Computed values

r²SCAN run on Ga2Hf5N3 (space group R-3m), dilute As solute finished: heat of solution of As on N's site = 1.25 eV, heat of solution of As on N's site at saturation = 2.92 eV, change of volume by one atom of As on N's site = 16.7 Å³
r²SCAN+rVV10 run on Ca2AgZn (space group P4/mmm) finished: volume = 24.3 Å³/atom
r²SCAN+rVV10 run on RuTe2 (ruthenium ditelluride) (space group #205) finished: volume = 22.0 Å³/atom [lab value: volume = 21.75 Å³/atom (diffraction)]
HSE run on CaZnF4 (space group I41/a) finished: computed least direct gap = 7.63 eV, density = 3.87 g/cm³, energy above competing phases = 6 meV/atom
r²SCAN run on ScZr4N6 (space group C2/m) finished: bulk modulus = 208 GPa
HSE06 with spin-orbit coupling run on GaInCuAgTe4 (space group #82) finished: band gap by HSE06 with spin-orbit coupling = 0.87 eV, inversion energy by HSE06 (negative if inverted) = 0.87 eV
r²SCAN run on BaMg6Zn4 (space group P-6m2) finished: density = 3.77 g/cm³, energy above competing phases = 9 meV/atom, cohesive energy = 1.80 eV/atom, states at Fermi level = 0.39 per eV per atom
r²SCAN+U run on magnesium vanadium oxide MgV2O4 (space group #88), (001) face finished: adsorption energy of H2O on a metal or metalloid ion = -0.77 eV, adsorption energy of CO on a metal or metalloid ion = -0.32 eV, adsorption energy of CO on a metal or metalloid ion less that of H2O = 0.46 eV
r²SCAN+U run on KNa2FeO3 (space group Pnma) finished: density = 3.05 g/cm³, energy above competing phases = -10 meV/atom
r²SCAN run on Sc4GaS3 (space group I4/mmm), (100) surface finished: work function = 3.45 eV
r²SCAN run on Nb4AlC2 (space group P63/mmc) finished: shear modulus = 120 GPa, Young's modulus = 301 GPa
r²SCAN+U run on MgNi3O4 (space group Pm-3m) finished: computed band gap = 3.53 eV
HSE06+D3 run on LiCuIn2Te4 (space group I-4) finished: computed band gap = 1.79 eV
HSE run on tetradymite (Bi2Te2S) finished: computed least direct gap = 0.67 eV, computed band gap with spin-orbit coupling = 0.31 eV [lab value: band gap = 0.22 eV (polycrystal, from the Seebeck coefficient against temperature)]
r²SCAN+rVV10 run on Er4Sb3Se (space group #139) finished: density = 8.54 g/cm³, energy above competing phases = 2 meV/atom, states at Fermi level = 0.22 per eV per atom
r²SCAN run on sodium neodymium titanium oxide NaNdTi2O6 (space group #26) finished: volume = 11.4 Å³/atom
r²SCAN run on barium germanide Ba3Ge5 (space group #63), (111) face finished: work function = 1.96 eV
HSE06+D3 run on ordered Ga0.5Al0.5Sb0.5As0.5 (space group #160) finished: computed band gap = 0.35 eV
r²SCAN run on ZrNiAu (space group I4mm), (001) surface, no spin finished: surface energy = 1.95 J/m2
r²SCAN run on palladium vanadium oxide PdV2O6 (space group #15) finished: magnetic moment = 0.00 μB/atom
r²SCAN run on strontium copper antimonide SrCu2Sb2 (space group #12) finished: volume = 22.7 Å³/atom
r²SCAN run on Y5AsSe4 (space group Immm) finished: bulk modulus = 84 GPa
r²SCAN run on ErPd5Si (space group P4/mmm) finished: bulk modulus = 160 GPa
r²SCAN+rVV10 run on In4Sb2S9 (space group P21/m) finished: bulk modulus = 33 GPa
r²SCAN run on AlHf4N3 (space group P63/mmc) finished: density = 11.94 g/cm³, energy above competing phases = 21 meV/atom, cohesive energy = 6.97 eV/atom, states at Fermi level = 0.23 per eV per atom
r²SCAN+rVV10 run on intermetallic Gd2Os (space group #139) finished: exfoliation energy = 98.1 meV/Å², exfoliation energy without the dispersion term = 81.09 meV/Å²
r²SCAN run on barium magnesium germanide BaMg6Ge2 (space group #123), interstitial Al (remark: with the framework broken) finished: binding energy of one added Al atom = -2.00 eV
HSE run on huebnerite manganese tungstate finished: volume = 11.6 Å³/atom [lab value: volume = 11.53 Å³/atom (diffraction)]
GGA-PBEsol run on PtHf15C8N8 (01-1) (space group #1) finished: surface energy = 2.38 J/m2
r²SCAN run on NaTaN2 (space group P2/c), (10-1) surface finished: surface energy = 0.93 J/m2
HSE run on lead dysprosium copper selenide PbDyCuSe3 (space group #62) (remark: 4f levels left out) finished: computed band gap = 2.08 eV
r²SCAN run on TiPt12In3 (space group P4/mmm), (112) surface finished: work function = 4.84 eV